Calculated properties

W2Mo2Te5Se3 (Cm) was studied in PBE+D3(BJ), where its computed largest energy gap near the Fermi level equals 0.653 eV and its computed HOMO-LUMO gap equals 0.653 eV.
As measured, undoped TiZrBa2O6 (alloy, Pm-3m) has a band gap of 3.3 eV (diffuse reflectance). A neutral titanium vacancy (V$_\text{Ti}$) in TiZrBa$_{2}$O$_{6}$ (Pmm2, no. 25) (40-atom cell) was studied in GGA-PBEsol, where its computed largest energy gap near the Fermi level equals 2.736 eV and its computed HOMO-LUMO gap equals 0.000 eV.
Within GGA-PBEsol, a neutral F vacancy (site 2 of 3) in Na4LiF5 (R-3m) (30-atom cell) is found to have a computed largest energy gap near the Fermi level of 4.747 eV and a computed HOMO-LUMO gap of 0.000 eV.
Cl substituting for O (site 4 of 5) in W3MoO12 (Amm2) (1 in 24) was studied in GGA-PBEsol, where its computed largest energy gap near the Fermi level equals 0.470 eV and its computed HOMO-LUMO gap equals 0.000 eV.
Within DFT-LDA, substitutional magnesium on the indium site (Mg$_\text{In}$) (site 2 of 3) in AlInPAs (Pm, no. 6) (1 in 6) is found to have a computed largest energy gap near the Fermi level of 0.999 eV and a computed HOMO-LUMO gap of 0.000 eV.
Within PBE+U, substitutional phosphorus on the oxygen site (P$_\text{O}$) in NiK$_{2}$O$_{2}$ (I4/mmm, no. 139) (under -1% of biaxial strain in the (001) plane, 1 in 10) (remark: doubtful) is found to have a computed largest energy gap near the Fermi level of 1.170 eV.
As measured, Mg0.5Zn0.5O (alloy) has a band gap of 4.5 eV (film, metastable solid solution). MgZnO2 (P3m1) was studied in HSE06@PBE, where its computed largest energy gap near the Fermi level equals 3.435 eV and its computed HOMO-LUMO gap equals 3.435 eV.
Within HSE06 hybrid DFT, substitutional sulfur on the phosphorus site (S$_\text{P}$) in a sheet of BiAgPCl (under +1% of biaxial strain in its plane, 25% S) is found to have a computed largest energy gap near the Fermi level of 0.252 eV and a computed HOMO-LUMO gap of 0.123 eV.
Experimentally, undoped B6As (R-3m) has a band gap of 3.2 eV. A neutral arsenic-on-boron antisite (As$_\text{B}$) (next to 6 B) in boron subarsenide (R$\bar{3}$m, no. 166) (56-atom cell) was studied in GGA-PBEsol, where its computed largest energy gap near the Fermi level equals 1.207 eV and its computed HOMO-LUMO gap equals 0.000 eV.
In experiments on W0.5Mo0.5Se2 (monolayer, P63/mmc), the optical gap is 1.65 eV (monolayer, 12 K, photoluminescence). Within DFT-LDA, a neutral selenium-on-tungsten antisite (Se$_\text{W}$) in ordered W$_{0.5}$Mo$_{0.5}$Se$_{2}$ (P$\bar{6}$m2, no. 187) (24-atom cell) is found to have a computed largest energy gap near the Fermi level of 0.288 eV and a computed HOMO-LUMO gap of 0.000 eV.
Si substituting for Ga (site 3 of 4) in Ga4Se3S (P3m1) (25% Si) was studied in PBE0 (remark: doubtful), where its computed largest energy gap near the Fermi level equals 0.619 eV, its net magnetic moment of the simulation cell (spin only) equals 0.250 Bohr magnetons and its max. atomic spin moment m$_{s}$ equals 0.064 Bohr magnetons.
Within PBE0@PBE, NbAlMg$_{2}$O$_{6}$ (R3, no. 146) is found to have a computed largest energy gap near the Fermi level of 6.739 eV and a computed HOMO-LUMO gap of 6.739 eV.
Within GGA-PBEsol, Al$_{5}$GaP$_{2}$Sb$_{4}$ (Cm, no. 8) is found to have a computed largest energy gap near the Fermi level of 0.432 eV and a computed HOMO-LUMO gap of 0.432 eV.
In the lab, undoped MgTe (β, wurtzite, P63mc) shows a band gap of 3.49 eV (direct). The neutral oxygen interstitial (O$_\text{i}$) in wurtzite magnesium telluride (P6$_{3}$mc, no. 186) (36-atom cell) was studied in HSE06@PBE, where its computed largest energy gap near the Fermi level equals 2.712 eV and its computed HOMO-LUMO gap equals 2.712 eV.
A neutral S-on-Mo antisite in 2H-MoS2 (P63/mmc) (under +1% of biaxial strain in the (0001) plane, 24-atom cell) was studied in HSE06 hybrid DFT (remark: doubtful), where its computed largest energy gap near the Fermi level equals 0.496 eV.
A neutral selenium-on-sulfur antisite (Se$_\text{S}$) in ordered AlSe$_{0.5}$S$_{0.5}$ (P$\bar{6}$m2, no. 187) (32-atom cell) was studied in DFT-LDA, where its computed largest energy gap near the Fermi level equals 1.032 eV and its computed HOMO-LUMO gap equals 1.032 eV.
Within r2SCAN meta-GGA, P substituting for Sn in ZrPdSn (F-43m) (1 in 8) is found to have a computed largest energy gap near the Fermi level of 0.575 eV and a computed HOMO-LUMO gap of 0.000 eV.
In the lab, undoped Sc2O3 (Ia-3) shows a band gap of 6.0 eV (approximate). Within vdW-DF-cx, a neutral scandium vacancy (V$_\text{Sc}$) (site 1 of 3) in monoclinic scandium oxide (30-atom cell) is found to have a computed largest energy gap near the Fermi level of 3.123 eV and a computed HOMO-LUMO gap of 0.022 eV.
Substitutional aluminum on the gallium site (Al$_\text{Ga}$) (next to 1 Ga and 3 Se) in Ga$_{3}$InTeSe$_{3}$ (P3m1, no. 156) (1 in 12) was studied in HSE06@PBE, where its computed largest energy gap near the Fermi level equals 0.886 eV and its computed HOMO-LUMO gap equals 0.886 eV.
Within B3LYP, substitutional mercury on the gallium site (Hg$_\text{Ga}$) in ordered Ga$_{0.5}$Al$_{0.5}$N (Pmc2$_{1}$, no. 26) (1 in 8) is found to have a computed largest energy gap near the Fermi level of 2.816 eV, a computed HOMO-LUMO gap of 0.977 eV, a net magnetic moment of the simulation cell (spin only) of 1 Bohr magnetons and a max. atomic spin moment m$_{s}$ of 0.252 Bohr magnetons.
Within GGA-PBEsol, substitutional indium on the silicon site (In$_\text{Si}$) in ZrSiC$_{2}$ (R3m, no. 160) (1 in 7) is found to have a computed largest energy gap near the Fermi level of 1.032 eV and a computed HOMO-LUMO gap of 0.000 eV.
Substitutional sulfur on the chlorine site (S$_\text{Cl}$) in tetragonal lanthanum oxychloride (1 in 16) was studied in HSE06 hybrid DFT, where its computed largest energy gap near the Fermi level equals 3.339 eV, its computed HOMO-LUMO gap equals 1.775 eV, its net magnetic moment of the simulation cell (spin only) equals 1 Bohr magnetons and its max. atomic spin moment m$_{s}$ equals 0.704 Bohr magnetons.
Substitutional arsenic on the selenium site (As$_\text{Se}$) in ordered SnS$_{1.5}$Se$_{0.5}$ (Ima2, no. 46) (1 in 4) was studied in GGA-PBEsol, where its computed largest energy gap near the Fermi level equals 0.231 eV and its computed HOMO-LUMO gap equals 0.000 eV.
A sheet of GeCr2SiSe6 was studied in GGA-PBE, where its computed largest energy gap near the Fermi level equals 0.939 eV and its computed HOMO-LUMO gap equals 0.939 eV.
Ti$_{2}$La$_{2}$SiO$_{9}$ (C2/m, no. 12) was studied in vdW-DF2, where its computed largest energy gap near the Fermi level equals 2.697 eV and its computed HOMO-LUMO gap equals 2.697 eV.
Measurements on GaSe (R3m) find a band gap of 2.0 eV. gamma-gallium selenide (R3m, no. 160) was studied in HSE06@PBE, where its computed largest energy gap near the Fermi level equals 1.496 eV and its computed HOMO-LUMO gap equals 1.496 eV.
A neutral lead vacancy (V$_\text{Pb}$) in ZnPbS$_{2}$ (P6$_{3}$mc, no. 186) (32-atom cell) was studied in PBEsol0 (remark: doubtful: the moment doesn't fit the electron count, so bands are partly filled on this k-mesh), where its computed largest energy gap near the Fermi level equals 1.399 eV, its computed HOMO-LUMO gap equals 0.000 eV, its net magnetic moment of the simulation cell (spin only) equals 1.5 Bohr magnetons and its max. atomic spin moment m$_{s}$ equals 0.170 Bohr magnetons.
ordered Mg$_{0.5}$Hg$_{0.5}$Se (P3m1, no. 156) was studied in GGA-PBEsol, where its computed largest energy gap near the Fermi level equals 0.522 eV and its computed HOMO-LUMO gap equals 0.522 eV.
Within HSE06@PBE, a neutral Ge vacancy in Ge2N2O (Cmc21) (30-atom cell) (remark: doubtful) is found to have a computed largest energy gap near the Fermi level of 1.800 eV.
When undoped MnSiN2 (Pna21) is measured, the band gap is 3.5 eV (powder, diffuse reflectance). Within DFT-LDA, substitutional antimony on the silicon site (Sb$_\text{Si}$) in manganese silicon nitride (Pna2$_{1}$, no. 33) (1 in 8) is found to have a computed largest energy gap near the Fermi level of 0.621 eV and a computed HOMO-LUMO gap of 0.082 eV.
In experiments on undoped Al2O3 (hR10, R-3c), the band gap is 8.7 eV (ceramic, >99% purity). Within PBE0@PBE, substitutional gallium on the aluminum site (Ga$_\text{Al}$) in α-alumina (1 in 16) is found to have a computed largest energy gap near the Fermi level of 8.425 eV and a computed HOMO-LUMO gap of 8.425 eV.
Al4TeSeS2 (P3m1) was studied in HSE06 hybrid DFT, where its computed largest energy gap near the Fermi level equals 1.054 eV and its computed HOMO-LUMO gap equals 1.054 eV.